TPSS gives Mg2LiNi (space group P4/mmm, #123) an atomic volume of 16 Å3/atom.

Hartree-Fock gives Cd2Hg2SeS2Te (space group Pm, #6) (uniaxial strain ε = +2% along [010]) an atomic volume of 31 Å3/atom.

SevenNet-0+D3(BJ) (machine-learned potential) predicts that half-Heusler ZrPdGe has an atomic volume of 19 Å3/atom.

PBEsol predicts that CaRhAl4Si2 (space group P4/mmm, #123) has an atomic volume of 18 Å3/atom.

r2SCAN+rVV10 predicts that Pt2Ni4Al3Ge3 (space group I4/mmm, #139) has an atomic volume of 13 Å3/atom.

optB86b-vdW gives Ag4CuAl5 (space group P-6m2, #187) an atomic volume of 16 Å3/atom.

SCAN predicts that ω-Ti has an atomic volume of 17 Å3/atom. As measured, Ti (P63/mmc) has a volume of 17.64 Å³/atom (diffraction).

BEEF-vdW predicts that NbMoSe2Te2 (space group P3m1, #156) (remark: doubtful) has an atomic volume of 25 Å3/atom.

PBEsol predicts that ordered Al0.5Ga0.5P (space group P-4m2, #115) (2/2 SL) has an atomic volume of 20 Å3/atom.

r2SCAN gives Ba2ZrSnO6 (space group P4/mmm, #123) an atomic volume of 14 Å3/atom.

r2SCAN predicts that InSeS (space group P2_1/c, #14) has an atomic volume of 27 Å3/atom.

HSE06 gives wurtzite MgSe (space group P63mc) an atomic volume of 26 Å3/atom.